DFT results

| Crystal | Space group | Case | Theory | Cell volume per atom [Å³ per atom] | experimental value |
|---|---|---|---|---|---|
| BaAu2GeSe4 | I222 | - | PBEsol | 27 | - |
| Ta3W2Mo | P4/mmm, No. 123 | - | SevenNet-l3i5 (machine-learned potential) | 17 | - |
| LiCu2BiS4 | I-42m, No. 121 | -0.75% biaxial strain parallel to (001) | r2SCAN+SOC | 21 | - |
| BaSr2CaSe4 | P2/m | - | rev-vdW-DF2 | 31 | - |
| MgZnSe2 | P3m1, No. 156 | at 1.5 GPa | r2SCAN | 24 | - |
| Ag2CdSiSe4 | I-42m | +1% uniaxial strain along [001] | B3LYP+SOC | 27 | - |
| Zr5Co4Cu | P4/mmm, No. 123 | - | PET-OMat-S (machine-learned potential) | 16 | - |
| zinc-blende SrO | - | - | r2SCAN | 22 | SrO (Fm-3m): volume = 14.99 Å³/atom (diffraction) |
| BeZn5O6 | P31m, No. 157 | - | PET-OMat-S (machine-learned potential) | 11 | - |
| SC16 AlAs | - | - | r2SCAN+D4 | 21 | AlAs (F-43m): volume = 22.67 Å³/atom (diffraction) |
| CsLaO2 | P63/mmc, No. 194 | - | MACE-MPA-0 (machine-learned potential) | 22 | - |
| wurtzite CdS | - | - | LDA | 24 | volume = 25.12 Å³/atom (diffraction) |
| Pd4Ga | Cmmm, No. 65 | - | PBEsol | 15 | - |
| ScNi4Cu | F-43m | at 6 GPa | HISS | 12 | - |
| LuIrCoIn | Imm2, No. 44 | - | PET-OMat-S (machine-learned potential) | 17 | - |
| Rn | P63/mmc, No. 194 | at 3 GPa | HSE06+D3 | 49 | - |
| Cd2Pb2AsP2Sb | C2, No. 5 | - | PET-MAD-S 1.6 (machine-learned potential) | 30 | - |
| BaSrAl4 | F-43m, No. 216 | - | HSE06 | 25 | - |
| Pd5Zn | Cmmm, No. 65 | - | optB86b-vdW | 15 | - |
| InPdF3 | Pm-3m | - | HSE06 | 16 | - |
| NiCoO2 | R-3m | - | CHGNet 0.3.0 (machine-learned potential) | 10 | - |
| CuTe | P42/mnm, No. 136 | - | PBEsol | 24 | CuTe (Pmmn): volume = 21.37 Å³/atom (diffraction) |
| InAl3AsSb3 | Cm, No. 8 | at 3 GPa | PET-OMat-S (machine-learned potential) | 28 | - |
| MgCdGe4 | P2/m, No. 10 | - | HSE06 | 22 | - |